Computed values

Ni3N2 (R-3c, no. 167) (on the lattice of Cr3N2) was studied in r2SCAN meta-GGA, where its density of electronic states g(E) within roughly 0.2 eV on either side of the Fermi level equals 1.049 states/eV per atom.
Within DFT (PBEsol), Mo2VSi2 (P4/mbm) is found to have a density of electronic states g(E) within roughly 0.2 eV on either side of the Fermi level of 0.840 states/eV per atom.
MnRhAs (P-62m, no. 189) (spins parallel) was studied in rMS-RPBEl, where its mean atomic volume equals 14.7 Å^3/atom. As measured, MnRhAs (P-62m) has a volume of 15.02 Å³/atom (diffraction).
Ti2CuAl2 (I4mm, no. 107) (-1% biaxial strain in the (001) plane) was studied in vdW-DF3-opt1, where its density of electronic states g(E) within roughly 0.2 eV on either side of the Fermi level equals 0.676 states/eV per atom.
Ba4CuAgSb2O8 (I4/mmm, no. 139) was studied in MACE-MPA-0 (machine-learned potential), where its lowest Γ-point phonon frequency excluding acoustic modes (imaginary reported as negative) equals -189.8 1/cm.
Within HSE06 hybrid DFT, Sr2Fe2BiSbN (Cm, no. 8) (on the lattice of Sr2Fe2BiAsN) is found to have a density of electronic states g(E) within roughly 0.2 eV on either side of the Fermi level of 0.102 states/eV per atom, a spin polarization near the Fermi level of -0.82 % and a maximum local spin moment of 2.864 μ_B.
Within N12, SiC (P-4m2) (-0.5% biaxial strain in the (001) plane) is found to have a density of electronic states g(E) within roughly 0.2 eV on either side of the Fermi level of 0.183 states/eV per atom, a strain energy per atom of 0.658 meV per atom and an average of the two in-plane principal stresses (tension taken as positive) of -1.881 GPa.
BaMgIn3 (I-4m2, no. 119) (at 3 GPa) was studied in DFT-LDA, where its mean atomic volume equals 25.9 Å^3/atom.
C5H8BrIN2OSe (P-1, no. 2) was studied in SevenNet-l3i5+D3(BJ) (machine-learned potential), where its mean atomic volume equals 13.1 Å^3/atom.
La3ScPt4 (P4/mmm, no. 123) was studied in SevenNet-0 (machine-learned potential), where its arithmetic mean of the Voigt and Reuss shear moduli equals 15.06 GPa, its polycrystalline Young's modulus (Hill) equals 42.98 GPa, its elastic tensor component C11 equals 120.3 GPa, its elastic tensor component C12 equals 82.12 GPa, its elastic tensor component C13 equals 86.69 GPa and its elastic tensor component C33 equals 128.0 GPa.
Within HSE06 hybrid DFT, Sr2AlNbO6 (Fm-3m) is found to have a theoretical band gap of 4.61 eV.
Within PET-OMAD-S (machine-learned potential), copper zinc germanium sulfide (Cu2ZnGeS4) (P-42m, no. 111) (remark: without LO-TO splitting) is found to have a highest optical phonon frequency at Γ of 343 1/cm.
Within HSE06 hybrid DFT, Sn3Pb5O8 (I4mm, no. 107) (remark: doubtful: it includes the strain energy of another functional's geometry) is found to have a formation enthalpy of -1.17 eV per atom.
Rb2GeClBr5 (I4mm, no. 107) (+1.6% biaxial strain in the (001) plane) was studied in DFT (PBEsol), where its theoretical band gap equals 0.81 eV.
Within DFT (PBEsol), SrRuO3 (Imma) (-1% biaxial strain in the (010) plane) is found to have a mean atomic volume of 11.8 Å^3/atom. In experiments on unstrained SrRuO3 (Pnma), the volume is 12.08 Å³/atom (diffraction).
Within r2SCAN+D3(BJ), Ti2Sn3S6Se4 (P3m1) is found to have a mean atomic volume of 22.7 Å^3/atom.
Within r2SCAN meta-GGA, Ti5WRu4 (P4/mmm, no. 123) (at 8 GPa) is found to have a volumetric change of -3.287 %.
Within HSE06 hybrid DFT, Na3LiS4 (Amm2, no. 38) is found to have a crystallographic density Dx of 1.642 g cm⁻³, an avg. NN distance rNN of 2.375 Å, a length of lattice vector a of 4.939 Å, a unit-cell parameter b of 9.502 Å, a lattice parameter c of 8.799 Å and a first-shell ⟨d⟩ at the S site of 2.115 Å.
CoPt5 (P4/mmm, no. 123) was studied in DFT (PBEsol), where its elastic tensor component C13 equals 223.1 GPa, its elastic tensor component C33 equals 353.1 GPa, its elastic tensor component C44 equals 90.56 GPa, its maximum local spin moment equals 1.923 μ_B, its element-resolved orbital moment for the most magnetic element equals 0.060 μ_B and its Poisson's ratio νH in the Hill approximation equals 0.359.
CuSnSb2 (I-42d, no. 122) was studied in r2SCAN meta-GGA, where its mean atomic volume equals 29.5 Å^3/atom.
Within PET-MAD-S 1.6 (machine-learned potential), Tl2Cu2ZrSe4 (C2/m, no. 12) is found to have a mean atomic volume of 23.6 Å^3/atom.
Within DFT (PBEsol), digadolinium carbide (Gd2C) (R-3m, no. 166) (-3% uniaxial strain along [0001]) is found to have a length of lattice vector a of 3.603 Å, a lattice parameter c of 17.74 Å, a crystallographic density Dx of 8.159 g cm⁻³, an avg. NN distance rNN of 2.467 Å, a shortest C nearest-neighbour distance of 2.467 Å and a maximum distance from C to its first-shell neighbors of 2.467 Å.
Pd2NiSn (P4/nmm, no. 129) was studied in PET-OMat-S (machine-learned potential), where its arithmetic mean of the Voigt and Reuss shear moduli equals 41.88 GPa, its polycrystalline Young's modulus (Hill) equals 115.0 GPa, its elastic tensor component C11 equals 200.4 GPa, its elastic tensor component C12 equals 114.7 GPa, its elastic tensor component C13 equals 137.7 GPa and its elastic tensor component C33 equals 176.4 GPa.
Within DFT (PBEsol), Ba2Cu4In3Ga (P-4m2, no. 115) is found to have a crystallographic density Dx of 7.032 g cm⁻³, an avg. NN distance rNN of 2.794 Å, a length of lattice vector a of 4.700 Å, a lattice parameter c of 10.08 Å and a first-shell ⟨d⟩ at the Cu site of 2.639 Å.
Within DFT (PBEsol), In2PbC (P63/mmc) (remark: without LO-TO splitting) is found to have a highest optical phonon frequency at Γ of 352 1/cm.
Within rev-vdW-DF2, HfPd2Se6 (C2/m, no. 12) (-2% biaxial strain in the (010) plane) is found to have a density of electronic states g(E) within roughly 0.2 eV on either side of the Fermi level of 0.170 states/eV per atom.
Within r2SCAN meta-GGA, ZrCrAs (Pnma, no. 62) (on the lattice of ZrCrP) is found to have a theoretical band gap of 0.00 eV.
Within r2SCAN meta-GGA, BaAg2GeSSe3 (Cm, no. 8) (-0.75% uniaxial strain along [100]) is found to have a strain energy per atom of 0.159 meV per atom and an applied uniaxial stress (σ > 0 for tension) of -0.217 GPa.
TiVNb16 (C2/m, no. 12) was studied in MACE-MPA-0 (machine-learned potential) (remark: without LO-TO splitting), where its highest optical phonon frequency at Γ equals 187 1/cm.
Within MACE-MPA-0 (machine-learned potential), SnSi4CGe4 (I-4m2, no. 119) is found to have a B0 of 75 GPa.
Within r2SCAN meta-GGA, CdSc2SnO6 (R3, no. 146) is found to have a mean atomic volume of 12.4 Å^3/atom.
Within r2SCAN meta-GGA, MgScInSiO6 (R3, no. 146) (on the lattice of MgAlInSiO6) is found to have a CBM effective mass of 0.47 m0.